DFT results

Compound	Symmetry	Case	Method	Remark	Result	expt.
CrSiO3	No. 51	uud state	r²SCAN+rVV10	-	net magnetic moment μ 0.3 Bohr magnetons per atom	-
Hf3ZrN2Te2	No. 156	-	r²SCAN	-	mass per unit volume 10.94 g/cc; average nearest-neighbor distance 2.456 Å; cell length a 3.517 Å; c 12.90 Å; mean bond length between the N site and its 6 nearest neighbours 2.303 Å	-
ZnTe (zinc telluride)	No. 194	P = 2 GPa	PET-OMAD-S (machine-learned potential)	-	volume per atom 26 Å3/atom	ZnTe (F-43m) at ambient pressure: volume 28.22 Å³/atom (diffraction)
Al3Ga4N4P3	No. 44	-	MACE-MPA-0 (machine-learned potential)	-	heat of formation -0.5 eV/atom	-
HfMo3C2N2	No. 12	-	PET-OMat-S (machine-learned potential)	without LO-TO splitting	top zone-centre optical mode 646 cm^-1	-
Tl3WO3F3	No. 146	P = 2 GPa	HSE	-	computed E_g^dir 4.688 eV; m_h* (harmonic average over directions) 2.480 mₑ	-
RbFeF6	No. 148	-	r²SCAN	-	incompressibility 19 GPa	-
Se2S	No. 4	-2.4% (001) biaxial strain	HSE06+D3	-	computed band gap 2.5 eV	-
InAl3N2Sb2	No. 35	-	BLYP	-	computed band gap 0.0 eV	-
Ca3Au2Zn2Sb4	No. 164	+1.2% (0001) biaxial strain	optB88-vdW	-	DOS within ~0.4 eV of E_F 0.098 states/eV per atom	-
Nb2IrAl5	C2/m	-	HSE	-	volume per atom 16 Å3/atom	-
Zr4FeNiSb2	No. 6	-	HSE	-	heat of formation -0.5 eV/atom	-
HfZr2S4Se2	No. 164	-	TASK	-	m_e* 0.64 mₑ	-
PNO2Br6	C2/m	-	HSE12	-	computed E_g^dir 1.535 eV; m_h* (harmonic average over directions) 1.312 mₑ	-
LaPtAuAl2	No. 129	-	GGA-PBEsol	-	heat of formation -0.9 eV/atom	-
RaAs2O6	P-31m	+2.4% uniaxial strain along [1-100]	PET-MAD-S 1.6 (machine-learned potential)	-	strain energy E_s 4.207 meV atom⁻¹; uniaxial stress (+ tensile, − compressive) 4.027 GPa	-
BiAsTe	Pnma	on the lattice of BiAsSe	r²SCAN+D3(BJ)	-	DOS within ~0.4 eV of E_F 0.131 states/eV per atom	-
SnS2 (tin disulfide)	No. 187	-	rev-vdW-DF2	doubtful	imaginary refractive index (589 nm) 0.967	-
MoTiTe4	No. 187	-	r²SCAN+rVV10	-	DOS within ~0.2 eV of E_F 0.231 states/eV per atom	-
Ta5Pd	No. 123	-	r²SCAN	-	volume per atom 18 Å3/atom	-
CoCuInSb	No. 10	-	r²SCAN	-	heat of formation 0.0 eV/atom	-
B2 RhGa	-	-	DFT-LDA	-	volume per atom 13 Å3/atom	volume 13.55 Å³/atom (diffraction)
Y2HfScZn12	P-6m2	-	rSCAN	doubtful: it includes the strain energy of another functional's geometry	heat of formation -0.3 eV/atom	-
C2N2S	No. 61	-	GW (G0W0 from PBE)	-	computed E_g^dir 6.690 eV	-
InB2N2P	No. 156	-	GGA-PBEsol	-	volume per atom 11 Å3/atom	-
WReTe4	No. 35	-	rev-vdW-DF2	-	DOS within ~0.2 eV of E_F 0.373 states/eV per atom	-
SiSn	No. 221	-	GGA-PBEsol	-	R at 589 nm 93.39 %; index of refraction n for 589 nm light 0.992; imaginary refractive index (589 nm) 7.491; index of refraction n for 193 nm light 0.218; imaginary refractive index (193 nm) 2.357	-
WAl2Mo2C5	R3m	-	r²SCAN	-	heat of formation 0.1 eV/atom	-
SnGe3Pb6	No. 119	-	HSE	doubtful: it includes the strain energy of another functional's geometry	heat of formation 0.3 eV/atom	-
Zr3CuAs	Cmcm	-	PET-MAD-S 1.6 (machine-learned potential)	-	volume per atom 20 Å3/atom	-
Pb3SSeTe	Imm2	-	r²SCAN	-	m_h* (harmonic average over directions) 0.131 mₑ	-
YScC3N6	No. 8	-	r²SCAN	-	volume per atom 12 Å3/atom	-